First-principles data

Q: What does DFT (PBE) give for Ta2CoNi in Pmmm?
A: The average DOS within approximately ±0.2 eV of the Fermi level is 0.986 states/eV per atom and the average Fermi velocity is 3.977 10⁵ m/s.

Task: estimate the WC result for LiNi₂Si in Fm3̄m.
Answer: average DOS within approximately ±0.2 eV of the Fermi level 0.577 states/eV per atom and average Fermi velocity 5.134 10⁵ m/s

Q: What does DFT (PBEsol) give for WGeC₂ in R3m (at the lattice parameters of WSiC₂)?
A: The average DOS within approximately ±0.2 eV of the Fermi level is 0.322 states/eV per atom, the average Fermi velocity is 4.315 10⁵ m/s, the directionally averaged bare plasma frequency is 4.043 eV, the Drude plasma frequency for light polarized in the basal plane is 4.316 eV, the Drude ħω_p (c-axis component) is 3.432 eV and the product of resistivity and electron mean free path, averaged over directions is 14.49 10⁻¹⁶ Ω m².

Q: What does optB88-vdW give for IrO₂ in P4₂/mnm?
A: The average DOS within approximately ±0.2 eV of the Fermi level is 0.501 states/eV per atom.

Task: estimate the DFT-LDA result for C40 VSi₂ in P6₂22.
Answer: average DOS within approximately ±0.2 eV of the Fermi level 0.574 states/eV per atom

Q: What does r2SCAN meta-GGA give for MoIrCo2 in P4/mmm?
A: The average DOS within approximately ±0.2 eV of the Fermi level is 0.685 states/eV per atom, the average Fermi velocity is 3.331 10⁵ m/s, the spin polarisation in the vicinity of the Fermi level is 20.34 % and the largest single-site spin moment (m_max) is 0.812 μB.

Task: estimate the r2SCAN meta-GGA result for HfVMoC2 in R3m (on the lattice of TiVMoC2).
Answer: average DOS within approximately ±0.2 eV of the Fermi level 0.288 states/eV per atom, directionally averaged bare plasma frequency 4.297 eV, Drude plasma frequency for light polarized in the basal plane 4.308 eV, Drude ħω_p (c-axis component) 4.276 eV, product of resistivity and electron mean free path, averaged over directions 15.32 10⁻¹⁶ Ω m² and product of resistivity and electron mean free path in the ab plane 15.31 10⁻¹⁶ Ω m²

Task: estimate the DFT-LDA result for ScPd2Al in Fm-3m (on the lattice of ScAg2Al).
Answer: average DOS within approximately ±0.2 eV of the Fermi level 0.505 states/eV per atom and average Fermi velocity 6.150 10⁵ m/s

Task: estimate the DFT (PBEsol) result for ZrS in P4/nmm.
Answer: average DOS within approximately ±0.2 eV of the Fermi level 0.616 states/eV per atom, average Fermi velocity 5.498 10⁵ m/s, directionally averaged bare plasma frequency 6.326 eV, Drude plasma frequency for light polarized in the basal plane 7.360 eV, Drude ħω_p (c-axis component) 3.420 eV and product of resistivity and electron mean free path, averaged over directions 8.444 10⁻¹⁶ Ω m²

Q: What does DFT (PBEsol) give for LaCu₂ in P6/mmm?
A: The average DOS within approximately ±0.2 eV of the Fermi level is 0.613 states/eV per atom, the average Fermi velocity is 5.371 10⁵ m/s, the GH is 19.81 GPa, the E_Hill is 54.61 GPa, the c11 is 117.7 GPa and the c12 is 85.62 GPa.

Q: What does DFT-LDA give for CrB-type NbB in Cmcm (strained +2.25% in shear between [010] and [001])?
A: The average DOS within approximately ±0.2 eV of the Fermi level is 0.237 states/eV per atom and the average Fermi velocity is 5.882 10⁵ m/s.

Experiment gives unstrained Cu (Fm-3m) a plasma energy of 9.3 eV (bulk, Drude parameter), a plasma energy of 8.7 eV (Drude fit with constant interband permittivity) and a plasma energy of 8.8 eV (by fitting optical data).
Task: estimate the DFT (PBEsol) result for Cu ((001) biaxial strain, ε = -0.8%).
Answer: average DOS within approximately ±0.2 eV of the Fermi level 0.297 states/eV per atom, average Fermi velocity 10.88 10⁵ m/s, directionally averaged bare plasma frequency 9.127 eV, Drude plasma frequency for light polarized in the basal plane 9.123 eV, Drude ħω_p (c-axis component) 9.136 eV and product of resistivity and electron mean free path, averaged over directions 6.475 10⁻¹⁶ Ω m²

Q: What does LAK give for Heusler LuPd₂In?
A: The average DOS within approximately ±0.2 eV of the Fermi level is 0.456 states/eV per atom and the average Fermi velocity is 7.619 10⁵ m/s.

Q: What does DFT-LDA give for Ti in Fm-3m?
A: The average DOS within approximately ±0.2 eV of the Fermi level is 1.579 states/eV per atom and the average Fermi velocity is 3.791 10⁵ m/s.

Task: estimate the LDA+SOC result for rock-salt ZrN ((001) biaxial strain, ε = +2.4%).
Answer: average DOS within approximately ±0.2 eV of the Fermi level 0.338 states/eV per atom and average Fermi velocity 9.959 10⁵ m/s

Q: What does DFT (PBEsol) give for Pb2ZnTe3 in P-3m1?
A: The average DOS within approximately ±0.2 eV of the Fermi level is 0.088 states/eV per atom, the GH is 15.22 GPa, the E_Hill is 41.40 GPa, the c11 is 63.55 GPa, the c12 is 40.95 GPa and the c13 is 40.63 GPa.